* rhombohedral Pb3SnO6 (R-3), -1% uniaxial strain along [11-20]: r2SCAN ε(0) 62
* AsTeF (P63mc): PBEsol (remark: doubtful: two programs disagree under PBEsol) ε(0) 136
* tetragonal Cu2ZnCl4 (I-42m): PBEsol ε(0) 6
* NaLiIn2Te4 (I-4), +1.5% shear strain between [001] and [100]: r2SCAN ε(0) 9
* Ba2MgH6 (Fm-3m): r2SCAN+D3(BJ) ε(0) 14
* beta-Al2TiO5 (Cmcm), +1.2% uniaxial strain along [010]: PBEsol ε(0) 15
* CdMgS2 (Pmn21), -1.2% uniaxial strain along [001]: PBEsol ε(0) 8
* tetragonal Ca4ZnO5 (I4): PBEsol ε(0) 23
* NaLiCdO2 (C2/m): PBEsol (remark: doubtful) ε(0) 12
* rhombohedral Cs3K2AuSb2 (R-3m), +2.4% biaxial strain in the (0001) plane, other dimensions held: r2SCAN ε(0) 13
* RbNa2H3 (Immm), on the lattice of CsNa2H3: r2SCAN ε(0) 11
* monoclinic Ca3AlGaAs4 (C2): r2SCAN ε(0) 19
* rutile GeO2 (P42/mnm), -2.25% biaxial strain in the (110) plane: r2SCAN ε(0) 12 [measured: unstrained GeO2 (P42/mnm): static permittivity 14.5 (single crystal, in the basal plane, infrared reflectance)]
* tetragonal RbLiCdSe2 (I-4m2): PBEsol ε(0) 11
* CsSrIrH6 (F-43m), on the lattice of CsBaIrH6: r2SCAN ε(0) 18
* rhombohedral Ba2BiSbO6 (R-3): r2SCAN ε(0) 31
* cubic CsKTe (F-43m): PBEsol ε(0) 7
* trigonal Zr2CN4 (P-3m1): PBEsol ε(0) 19
* tetragonal Ga2Te5 (I4/m), -1.2% uniaxial strain along [001]: PBEsol (remark: doubtful) ε(0) 25
* triclinic SnB2ZrS3O3 (P1), on the lattice of PbB2ZrS3O3: PBEsol ε(0) 17
* cubic NbRhGe (F-43m), +1.5% uniaxial strain along [110], other dimensions held: PBEsol (remark: doubtful) ε(0) 32
* orthorhombic Li5NBr2 (Immm), at 12 GPa: LDA ε(0) 7
* orthorhombic ordered TiPtSn0.75Si0.25 (Pmm2): PBEsol (remark: doubtful) ε(0) 25
* SrCaO2 (I41/amd), +3% uniaxial strain along [110]: PBEsol ε(0) 30